According to r2SCAN, Rb2LiWBr6 (P-6m2) has a density of 4.50 g/cm³, an energy above competing phases of 45 meV/atom and a cohesive energy of 3.27 eV/atom.
According to r²SCAN+U, NaFeAsO4F (C2/c, monoclinic) has a spin polarisation of a current along its best direction of 0.0 %, a largest altermagnetic splitting of 0.00 eV, a mean altermagnetic splitting of 0.000 eV and a lead of the best altermagnetic order over the best other of -4.5 meV per magnetic atom.
At the r²SCAN+rVV10 level, AuMgBr (P-3m1, trigonal) shows a volume of 23.2 Å³ per atom.
At the r2SCAN level, AlYCa2O5 (Ima2, orthorhombic) shows a density of 4.24 g/cm³, an energy above competing phases of 47 meV/atom and a cohesive energy of 6.30 eV/atom.
At the r2SCAN level, Zr3Te (I-4, tetragonal) shows a shear modulus of 42 GPa and a Young's modulus of 113 GPa.
At the r²SCAN+rVV10 level, AuLi2Sb (F-43m, cubic) shows a volume of 17.4 Å³ per atom. In the lab, it shows a volume of 16.71 Å³/atom (diffraction).
According to r2SCAN, Re2Co2BeSi (Cmcm) has an energy of formation of -0.30 eV per atom.
At the r2SCAN level, Cd3Sc (P63/mmc, hexagonal) shows a volume of 21.1 Å³ per atom. Experimentally, it has a volume of 21.05 Å³/atom (diffraction).
At the r²SCAN+rVV10 level, LiBF4 (lithium tetrafluoroborate) (R-3, rhombohedral) shows a density of 1.99 g/cm³ and a cohesive energy of 5.08 eV/atom. In the lab, LiBF4 (P3121) shows a density of 1.967 g/cm³.
According to r2SCAN, Bi2Si2O7 (C2/m, monoclinic) has an energy of formation of -2.24 eV per atom.
According to PBE, Rh5Te (P4/nmm) has a net moment of 0.00 μB per atom.
At the rev-vdW-DF2 level, MoSeI (F-43m, cubic) shows a net moment of 0.00 μB per atom.